We ran DSH on Cd3PFI2 (Pm) and found that its computed E_gap is 2.31 eV.

We ran HSE06 hybrid DFT on TiSi2S6 (P-31m) and found that its mean atomic volume is 17.1 Å3/atom.

We ran N12 on ordered Cs0.5Rb0.5YO2 (P-6m2) (in the CsRbLa2O4 lattice) and found that its orientationally averaged electronic relative permittivity ε_r,∞ is 3.760, its long-wavelength index of refraction (isotropic average) is 1.939 and its birefringence (n_e − n_o) is -0.109.

When 27R-silicon carbide (R3m) (under biaxial strain of -1.6% in the (0001) plane) is calculated with GFN1-xTB (tight binding), the elastic strain energy is 9.136 meV atom⁻¹ and the mean biaxial stress (tension positive) is -8.297 GPa.

We ran r2SCAN meta-GGA on VSi2 (vanadium disilicide) (Fm-3m) and found that its mean atomic volume is 15.5 Å3/atom. When VSi2 (P6422) is measured, the volume is 12.82 Å³/atom (diffraction).

When ZrSiC2 (P3m1) (under biaxial strain of -2.4% in the (0001) plane) is calculated with DFT (PBEsol), the elastic strain energy is 11.05 meV atom⁻¹ and the mean biaxial stress (tension positive) is -5.739 GPa.

We ran PET-OMAD-S (machine-learned potential) on ZrScP2 (R-3m) (remark: without LO-TO splitting) and found that its ω_max(Γ) is 356 cm-1.

We ran r²SCAN+SOC on Ga3PAsN (Imm2) (remark: doubtful: the gap is so narrow that the bands may be crossed or inverted) and found that its computed E_gap is 0.14 eV.